## Mn2Ni4InGa (R-3m), -2.4% axial strain in the [1-100] direction
DFT (r2SCAN) results
density of states within about 0.2 eV of the Fermi level: 0.530 states/eV per atom
spin polarisation near the Fermi level: -33.21 %
largest spin moment on one atom: 3.740 μB

## TaWN2 (Pmm2), biaxially strained by +0.5% in the (010) plane
MACE-MPA-0 (machine-learned potential) results
energy relative to the unstrained cell: 1.127 meV/atom
mean in-plane stress, positive in tension: 3.485 GPa

## VPtS2Se2, 2D form
DFT (PBEsol) results
work function: 5.32 eV

## CuAlNBr (R3m)
PBE+D3(BJ) results
computed band gap: 0.00 eV

## Ni2Ge (P63/mmc)
DFT (PBEsol) results
density of states within about 0.2 eV of the Fermi level: 0.600 states/eV per atom

## SrPbNb2O6 (P4/mmm), -2% axial strain in the [001] direction
DFT (PBE) results
volume: 13.4 Å³/atom

## Al2PAs (P3m1), biaxially strained by +2% in the (0001) plane
GW (G0W0 from PBE) results
computed smallest direct gap: 2.248 eV

## HfSnO4 (R-3m), at 20 GPa
HSE06@PBE results
computed band gap: 4.66 eV

## CdTi4P4S (I4/mmm)
DFT (PBEsol) results
lattice constant a: 8.634 Å
lattice constant c: 4.960 Å
density: 4.130 g/cm³
mean distance to the nearest neighbour: 2.404 Å

## HfZrCl8 (P2), +2% equibiaxial strain in (100), other strain components zero
DFT-LDA results
energy relative to the unstrained cell: 2.343 meV/atom
mean in-plane stress, positive in tension: 0.692 GPa

## PbHgTe2 (P3m1)
PET-MAD-S 1.6 (machine-learned potential) results
lowest optical phonon at the zone centre (negative if imaginary): 12.36 cm⁻¹

## NbMoN2 (P-6m2), shear strain of +4.5% between the [0001] and [1-100] directions
DFT (r2SCAN) results
mean distance to the nearest neighbour: 2.159 Å
shortest distance from Nb to its first shell of neighbours: 2.175 Å
longest distance from Nb to its first shell of neighbours: 2.276 Å

## MgGeO3 ilmenite
DFT-LDA results
static permittivity: 10.1
lab value: MgGeO3 (Pbca): static permittivity = 6.8 (polycrystal, microwave dielectric measurement)

## SrPbTi2O6 (I-42m), +2% axial strain in the [001] direction
DFT (PBE) results
energy relative to the unstrained cell: 3.058 meV/atom
uniaxial stress, positive in tension: 3.901 GPa

## Mg2TiGeO6 (R3), biaxially strained by -2.4% in the (10-10) plane
DFT (PBE) results
mean electron mass: 1.43 m_e

## La2TiCoO6 (Fm-3m)
SevenNet-l3i5 (machine-learned potential) results
volume: 12.3 Å³/atom